First-principles data

Crystal, Symmetry, Case, Theory, Result, experimental value
double perovskite Sr2MgReO6, -, -, r²SCAN, length of lattice vector a 5.560 angstrom; unit cell dimension c 7.960 angstrom; ρ_calc 6.500 g/cm3; average nearest-neighbor distance 2.078 angstrom, "a = 5.578, c = 7.941 Å (tetragonal ordered double perovskite, 300 K, synchrotron powder x-ray diffraction)"
Zr4N3, R3m, -0.8% biaxial strain in the (0001) plane, r²SCAN, length of lattice vector a 3.211 angstrom; unit cell dimension c 32.25 angstrom; ρ_calc 7.040 g/cm3; average nearest-neighbor distance 2.267 angstrom; minimum first-shell coordination distance d_min of Zr 2.240 angstrom; distance from Zr to its farthest first-shell neighbor 2.340 angstrom, -
NbCo4Al3, I4/mmm, +1% biaxial strain in the (001) plane, r²SCAN, length of lattice vector a 4.143 angstrom; unit cell dimension c 11.51 angstrom; ρ_calc 6.883 g/cm3; average nearest-neighbor distance 2.502 angstrom; minimum first-shell coordination distance d_min of Nb 2.537 angstrom; distance from Nb to its farthest first-shell neighbor 2.537 angstrom, -
ZnSe, P63mc, -0.8% uniaxial strain along [11-20], PBEsol, length of lattice vector a 3.984 angstrom; unit cell dimension c 32.60 angstrom; ρ_calc 5.380 g/cm3; average nearest-neighbor distance 2.435 angstrom; minimum first-shell coordination distance d_min of Se 2.434 angstrom; distance from Se to its farthest first-shell neighbor 2.444 angstrom, unstrained ZnSe (F-43m): density = 5.26 g/cm³ (300 K)
Mg4Pt2PdAg, R-3m, -, r²SCAN, length of lattice vector a 4.494 angstrom; unit cell dimension c 22.05 angstrom; ρ_calc 9.063 g/cm3; average nearest-neighbor distance 2.722 angstrom, -
C6H2Cl2O4, P21/c, at 1.5 GPa, r²SCAN+D3(BJ), length of lattice vector a 7.419 angstrom; b-axis lattice constant 5.434 angstrom; unit cell dimension c 9.413 angstrom; ρ_calc 2.200 g/cm3; average nearest-neighbor distance 1.259 angstrom; minimum first-shell coordination distance d_min of H 0.994 angstrom, "C6H2Cl2O4 (P21/c): a = 7.534 Å (single crystal, 100 K, single-crystal X-ray diffraction, on the paper's own axes)"
C10H10O4S2, P-1, at 4 GPa, HSE06+D3, length of lattice vector a 5.055 angstrom; b-axis lattice constant 6.532 angstrom; unit cell dimension c 7.045 angstrom; ρ_calc 1.948 g/cm3; average nearest-neighbor distance 1.171 angstrom; minimum first-shell coordination distance d_min of H 1.022 angstrom, "C10H10O4S2 (P-1): a = 5.563, b = 6.931, c = 7.617 Å (single crystal, 296 K, single-crystal X-ray diffraction, on the paper's own axes)"
ZrWS3Se, Pm, +3% uniaxial strain along [001], r²SCAN+rVV10, length of lattice vector a 5.947 angstrom; b-axis lattice constant 3.424 angstrom; unit cell dimension c 6.182 angstrom; ρ_calc 5.940 g/cm3; average nearest-neighbor distance 2.482 angstrom; minimum first-shell coordination distance d_min of W 2.439 angstrom, -